First-principles data

Within BEEF-vdW, HfCoNiGa [Imm2] is found to have a volume of 13.9 Å³/atom. NbRuNiAl [No. 119] was studied in r2SCAN, where its volume equals 14.0 Å³/atom. HfSnO4 [No. 65] (-0.75% biaxial strain in the (100) plane) was studied in HSE06, where its calculated electronic band gap equals 4.20 eV. Within PBEsol, V8Ni3Pd [C2/m] is found to have a volume of 12.3 Å³/atom. RbCs4AuP2 [No. 166] was studied in PBEsol, where its calculated Eg (direct) equals 1.135 eV. Within PBEsol, AgRhCu3 [P2/m] is found to have a density ρ of 10.24 g cm⁻³, a ⟨dNN⟩ of 2.535 Å, a unit cell dimension a of 4.695 Å, a b-axis length of 2.625 Å, a c-axis length of 10.72 Å and a β angle of the conventional unit cell of 99.87 degrees. LiInRuH6 [No. 149] was studied in r2SCAN (remark: without LO-TO splitting), where its highest Γ-point phonon frequency equals 1931 cm⁻¹. Ba2HfS2Se2 [No. 139] (-1.2% biaxial strain in the (001) plane) was studied in PET-OMat-S (machine-learned potential), where its volume equals 28.8 Å³/atom. ZnN6 [No. 5] was studied in r2SCAN (remark: doubtful), where its electron effective mass m* equals 1.44 m_0. Within r2SCAN, CsKNa2Te2 [P-3m1] is found to have a static relative permittivity of 8.3. Measurements on TiAs (P63/mmc) find a band gap of 0 eV (metallic, no gap). TiAs [P4/nmm] was studied in HISS, where its calculated electronic band gap equals 0.00 eV. Mg2PbSiSb4 [I-4] (+1.6% biaxial strain in the (001) plane) was studied in r2SCAN, where its unit cell dimension a equals 6.595 Å, its c-axis length equals 12.37 Å, its density ρ equals 4.761 g cm⁻³, its ⟨dNN⟩ equals 2.698 Å, its minimum distance from Si to its nearest neighbors equals 2.593 Å and its maximum first-shell Si–neighbour separation r_max equals 2.593 Å.